hexagonal Fe1 I3 O9 (space group No. 173), +0.8% uniaxial strain along [0001] by GGA-PBE (remark: not the ground state) → cell length a 9.318 Å, c 5.453 Å, calculated density 4.702 g/cc, avg. NN distance r<sub>NN</sub> 1.852 Å, d<sub>min</sub>(O–first shell) 1.802 Å, longest O–X distance (X = first-shell neighbor) 2.041 Å [experiment: unstrained Fe1 I3 O9 (phase not stated): density 4.8 g/cm³ (293 K)]
cubic Ag1 Ga1 (space group No. 221) by r²SCAN → density of states N(E) averaged over approximately E<sub>F</sub> ± 0.2 eV 0.349 states/eV per atom, elastic modulus C<sub>11</sub> 67.21 GPa, elastic modulus C<sub>12</sub> 81.31 GPa, elastic modulus C<sub>44</sub> 0.83 GPa
B2 NiMn (space group Pm-3m) by r²SCAN → net magnetization 2.38 μB per atom
tetragonal Ge2 Ir1 Ni1 Ru2 (space group No. 115) by GGA-PBE → ΔE<sub>f</sub> -0.03 eV per atom
monoclinic O4 Si1 Ti1 (space group No. 3), -1% biaxial strain in the (001) plane by MACE-MPA-0+D3(BJ) (machine-learned potential) → V/N 14.8 A^3/atom
hexagonal Li1 Na1 S2 (space group No. 194), -0.8% uniaxial strain along [1-100] by GGA-PBE → calculated band-gap energy 0.84 eV
Se1 Te1 W1, two-dimensional structure, +1.5% uniaxial strain along a shortest lattice vector by DFT-LDA (remark: doubtful) → ionization potential 5.57 eV
3C-SiC (space group No. 216), -2% biaxial strain in the (111) plane by rSCAN → calculated smallest direct gap 4.951 eV [experiment: unstrained SiC (3C, F-43m): smallest direct gap 6.0 eV (298 K)]
orthorhombic V1 W1 (space group No. 65), +2% biaxial strain in the (001) plane, other dimensions held by revPBE → electronic DOS g(E<sub>F</sub>) 1.041 states/eV per atom, average v<sub>F</sub> 4.377 10⁵ m/s, strain energy 19.44 meV/atom, mean in-plane stress σ<sub>∥</sub> (positive = tensile) 9.744 GPa
rhombohedral Cr1 Ni3 (space group No. 166) by BLYP → density of states N(E) averaged over approximately E<sub>F</sub> ± 0.2 eV 1.542 states/eV per atom, average v<sub>F</sub> 2.398 10⁵ m/s, spin polarization near the Fermi level -20.65 %, largest local magnetic moment (spin contribution) 0.374 Bohr magnetons
ZnAl2Se4 (space group I-4), -2% uniaxial strain along [001] by r²SCAN → lowest q = 0 optical phonon frequency ν<sub>opt</sub> (minus sign if imaginary) 85.64 1/cm
trigonal Ga2 S1 Se1 (space group No. 164), P-3m1 order with 0% unlike pairs by DFT-LDA → calculated band-gap energy 0.94 eV
tetragonal As2 Br1 I1 O2 (space group No. 99) by PBE+D3(BJ) → effective mass of electrons 0.27 m_e
tetragonal P6 Pb1 Sn2 Zn3 (space group No. 115) by SevenNet-l3i5 (machine-learned potential) → ΔE<sub>f</sub> -0.14 eV per atom
Ta3CN2 (space group Amm2), +0.5% biaxial strain in the (010) plane by GGA-PBEsol (remark: doubtful: the average over energy may be far from the value at the Fermi level itself, and can even change the other way) → density of states N(E) averaged over approximately E<sub>F</sub> ± 0.2 eV 0.219 states/eV per atom
Ga1 Sb1 Te3, two-dimensional structure by GGA-PBE → avg. NN distance r<sub>NN</sub> 2.889 Å, vertical distance between the top and bottom atoms 7.269 Å, cell length a 4.098 Å, length of lattice vector b 7.271 Å, average nearest-neighbor distance at the 6-coordinate Ga site 2.930 Å
Cr2CoPd (space group P4/mmm) by GGA-PBE (remark: doubtful) → V/N 12.2 A^3/atom
Cu3Au-type MnNi<sub>3</sub>, +2% uniaxial strain along [111] by GGA-PBE → cell length a 3.581 Å, calculated density 8.355 g/cc, avg. NN distance r<sub>NN</sub> 2.512 Å, d<sub>min</sub>(Mn–first shell) 2.512 Å, longest Mn–X distance (X = first-shell neighbor) 2.552 Å, average transverse strain -0.359 % [experiment: unstrained MnNi3 (cP4, Pm-3m): a = 3.58 Å]
orthorhombic C3 Mo3 Ni1 (space group No. 63) by GGA-PBE → V/N 10.4 A^3/atom
monoclinic Co1 Ir7 Sc4 (space group No. 12), +2.4% uniaxial strain along [001] by MACE-MPA-0 (machine-learned potential) → strain energy 6.148 meV/atom, applied uniaxial stress (σ > 0 for tension) 4.955 GPa
Bi1 Ga2 Sb3 Te9, two-dimensional structure by HSE (remark: doubtful: the step to a band edge, which was taken from another method's bands, may not hold here) → electron affinity (EA) 4.64 eV
orthorhombic Nb1 O6 Pb2 Sc1 (space group No. 38) by GGA-PBEsol → calculated band-gap energy 2.65 eV [experiment: Nb1 O6 Pb2 Sc1 (alloy, Pm-3m): band gap 3.2 eV (optical absorption edge)]
orthorhombic Ba2 F12 Ta1 Y1 (space group No. 21), +2% uniaxial strain along [010] by AM05 (remark: doubtful) → m<sub>h</sub>* (harmonic average over directions) 5.404 m_e
InGaBi2 (space group P-4m2) by vdW-DF-cx → average v<sub>F</sub> 6.377 10⁵ m/s